First-principles data

Q: What does BLYP give for Nb4Ir3P8 (space group P-4m2)?
A: The mean density of states in a window of roughly ±0.4 eV centred on E_F is 0.442 states/eV per atom.

Task: estimate the LDA result for CoFe (space group Cm) (+2.4% uniaxial strain parallel to [100]).
Answer: mean density of states in a window of roughly ±0.2 eV centred on E_F 0.780 states/eV per atom, spin polarization around the Fermi energy -63.40 % and max. atomic spin moment m_s 2.719 μ_B
When unstrained Fe0.5Co0.5 (alloy) is measured, the ordered moment is 2.9 μB (for Fe, neutron diffraction).

Task: estimate the PBE result for ordered Cd0.125Zn0.875Te (space group R3m) (ε_biax = -1% in the (0001) plane).
Answer: a 4.362 Å, lattice constant c 87.08 Å, mass density 5.522 g cm⁻³, ⟨d_NN⟩ 2.680 Å, minimum distance from Te to its nearest neighbors 2.667 Å and longest Te–neighbour distance in the first coordination sphere 2.842 Å

Task: estimate the PBE+U result for Be2Gd5Ru3 (space group I2_13).
Answer: max. atomic spin moment m_s 6.960 μ_B

Task: estimate the r2SCAN result for ordered Mg0.5Zn0.5Se (space group P3m1).
Answer: calculated band gap E_g 2.24 eV

Q: What does r2SCAN give for HfZr5N6 (space group C2/m) ((010) in-plane biaxial strain of +1.5%, no out-of-plane cell relaxation)?
A: The ⟨d_NN⟩ is 2.287 Å, the minimum distance from Hf to its nearest neighbors is 2.260 Å and the longest Hf–neighbour distance in the first coordination sphere is 2.275 Å.

Q: What does SCAN give for PdPtGeSi (space group Pm) (+1% biaxial strain in the (001) plane)?
A: The mean density of states in a window of roughly ±0.2 eV centred on E_F is 0.234 states/eV per atom.

Q: What does PBE give for hcp Co (space group P6_3/mmc)?
A: The mass density is 9.030 g cm⁻³, the ⟨d_NN⟩ is 2.475 Å, the a is 2.493 Å, the lattice constant c is 4.028 Å and the average distance from the Co site to its 12 nearest neighbors is 2.484 Å.
Measurements on Co (P63/mmc) find a density of 8.8 g/cm³ (hexagonal, 293 K) and a = 2.51, c = 4.09 Å.

Task: estimate the PBEsol result for CrN (space group I4/mmm) (+2.25% [110]/[001] shear strain).
Answer: calculated band gap E_g 0.00 eV

Task: estimate the LDA result for InBP2 (space group P-4m2).
Answer: lowest zone-center optical phonon frequency (negative if imaginary) 120.2 cm^-1

Task: estimate the SevenNet-0 (machine-learned potential) result for CeNiSi2 (space group Cmcm).
Answer: cell volume per atom 17.0 Å^3/atom

Q: What does HSE06@PBE give for GaS (space group P-6m2)?
A: The calculated E_g^dir is 2.653 eV.
When GaS (hexagonal layered, P63/mmc) is measured, the smallest direct gap is 3.1 eV.

Task: estimate the TPSS result for ordered Mg0.25Zn0.75O (space group I-42m).
Answer: calculated band gap E_g 1.35 eV
As measured, Mg0.25Zn0.75O (alloy, wurtzite, P63mc) has a band gap of 3.8 eV (film, 300 K, optical absorption).

Q: What does LDA give for Cs2Te (space group P6_3/mmc)?
A: The formation enthalpy is -1.21 eV per atom.
In the lab, Cs2Te (Pnma) shows a formation enthalpy of -361.42 kJ/mol (solution calorimetry).

Task: estimate the r2SCAN result for Pd5TlAs (space group P4/mmm) (+2% uniaxial strain parallel to [100]).
Answer: lattice constant c 7.093 Å, mass density 11.56 g cm⁻³, ⟨d_NN⟩ 2.604 Å, minimum distance from Pd to its nearest neighbors 2.482 Å, longest Pd–neighbour distance in the first coordination sphere 2.931 Å and average lateral strain -0.758 %
Experimentally, unstrained Pd5TlAs (P4/mmm) has a = 4.001, c = 7.043 Å (powder XRD).

Task: estimate the GW (G0W0@PBE) result for ordered Ge0.75Si0.25O2 (space group C2) (ε_biax = +2% in the (001) plane).
Answer: calculated band gap E_g 6.74 eV

Task: estimate the LDA result for CdSnAs2 (space group R-3m).
Answer: cell volume per atom 21.8 Å^3/atom

Task: estimate the GLLB-SC result for AlB3N4 (space group Pmm2).
Answer: m_e* 0.83 mₑ

Task: estimate the MACE-MPA-0 (machine-learned potential) result for MgGeO2 (space group Amm2).
Answer: cell volume per atom 12.9 Å^3/atom

Q: What does PBEsol give for In2HfZrSi2 (space group P-3m1)?
A: The mean density of states in a window of roughly ±0.2 eV centred on E_F is 0.751 states/eV per atom.

Q: What does PBEsol give for Si-XII?
A: The cell volume per atom is 17.7 Å^3/atom.
As measured, Si (Fd-3m) has a volume of 20.02 Å³/atom (298 K, diffraction).

Task: estimate the PBE result for CSiO4 (space group F-43m).
Answer: m_e* 0.71 mₑ

Task: estimate the PET-MAD-S 1.6 (machine-learned potential) result for α-B (space group R-3m).
Answer: cell volume per atom 7.1 Å^3/atom
When B (R-3m) is measured, the volume is 7.32 Å³/atom (diffraction).

Task: estimate the PBE+U result for Sr3CoCrO6 (space group R-3c).
Answer: cell volume per atom 13.0 Å^3/atom

Q: What does SevenNet-0 (machine-learned potential) give for WMoN2 (space group P-3m1)?
A: The lowest zone-center optical phonon frequency (negative if imaginary) is 74.09 cm^-1.

Q: What does vdW-DF-C09 give for Fe2PdNi (space group P4/mmm) (ε_biax = +3% in the (001) plane)?
A: The calculated band gap E_g is 0.00 eV.

Q: What does PBE give for FeB-type TiSi?
A: The a is 6.538 Å, the lattice parameter b is 3.650 Å, the lattice constant c is 5.011 Å, the mass density is 4.219 g cm⁻³, the ⟨d_NN⟩ is 2.489 Å and the minimum distance from Si to its nearest neighbors is 2.410 Å.
Experimentally, it has a = 6.55, b = 3.64, c = 4.99 Å (published cell of synthetic TiSi, on the paper's own axes) and a density of 4.21 g/cm³ (X-ray).

Task: estimate the PBE result for ordered W0.5Mo0.5 (space group Cmmm) (ε_biax = -2% in the (001) plane).
Answer: longest Mo–neighbour distance in the first coordination sphere 2.762 Å and lattice strain perpendicular to the (001) planes 1.855 %

Task: estimate the HSE06@PBE result for NaLaZr2O6 (space group Pmm2) (external pressure of 3 GPa).
Answer: calculated band gap E_g 5.43 eV

Q: What does PET-OMat-S (machine-learned potential) give for CsVMo2O8 (space group P-3m1)?
A: The cell volume per atom is 20.1 Å^3/atom.
In the lab, it shows a volume of 18.45 Å³/atom (diffraction).

Q: What does PBE+D3(BJ)+SOC give for hcp Au (space group P6_3/mmc) (hcp (A3) input geometry)?
A: The mean density of states in a window of roughly ±0.2 eV centred on E_F is 0.311 states/eV per atom and the average Fermi velocity is 12.22 10⁵ m/s.

Q: What does PBEsol give for TlTcO4 (space group I4_1/a)?
A: The lowest zone-center optical phonon frequency (negative if imaginary) is 41.13 cm^-1, the orientationally averaged electronic relative permittivity ε_r,∞ is 4.307, the mean long-wavelength refractive index is 2.075 and the refractive index difference n_e − n_o is -0.068.